First-principles data

LaRh3C (space group Pm-3m) | DFT-r2SCAN | cell volume per atom 15.2 A^3/atom
FeGe2F6 (space group C2/c) | r2SCAN+U+rVV10 | cell volume per atom 14.3 A^3/atom
KNaP₂Zn₂ (space group P3̄m1, trigonal) | DFT-r2SCAN | cell volume per atom 21.9 A^3/atom
TlPbFeBr5 (space group C2/c) | r2SCAN+U+rVV10 | cell volume per atom 35.0 A^3/atom
C12H12Cl4N2Pt (space group P-1) | r2SCAN+rVV10 | cell volume per atom 11.3 A^3/atom [lab value: volume = 11.68 Å³/atom (173 K, diffraction)]
C30H24O4P2 (space group P-1) | r2SCAN+rVV10 | cell volume per atom 10.0 A^3/atom
CuFrO₈S₂ (space group P1̄, triclinic) | DFT-r2SCAN | cell volume per atom 15.5 A^3/atom
MoRhTa₂ (space group Fm3̄m, cubic) | DFT-r2SCAN | cell volume per atom 16.2 A^3/atom
Nb₃Ni₃Rh₂ (space group Pmmm, orthorhombic) | DFT-r2SCAN | cell volume per atom 13.9 A^3/atom
As₄Co₃Mg₃O₁₆ (space group P2₁/c, monoclinic) | r2SCAN+U | cell volume per atom 12.1 A^3/atom
CrFrP₂S₇ (space group C2, monoclinic) | r2SCAN+rVV10 | cell volume per atom 25.4 A^3/atom
Nb2PtTe6 (space group C2/m) | r2SCAN+rVV10 | cell volume per atom 27.3 A^3/atom
AgF₆GaRb₂ (space group Fm3̄m, cubic) | DFT-r2SCAN | cell volume per atom 15.9 A^3/atom
ScIrPdGa (space group I-4m2) | DFT-r2SCAN | cell volume per atom 15.4 A^3/atom
LuBiO4 (space group I41/a) | DFT-r2SCAN | cell volume per atom 12.7 A^3/atom
Sn₂Th (space group Cmcm, orthorhombic) | DFT-r2SCAN | cell volume per atom 28.6 A^3/atom [lab value: volume = 27.79 Å³/atom (diffraction)]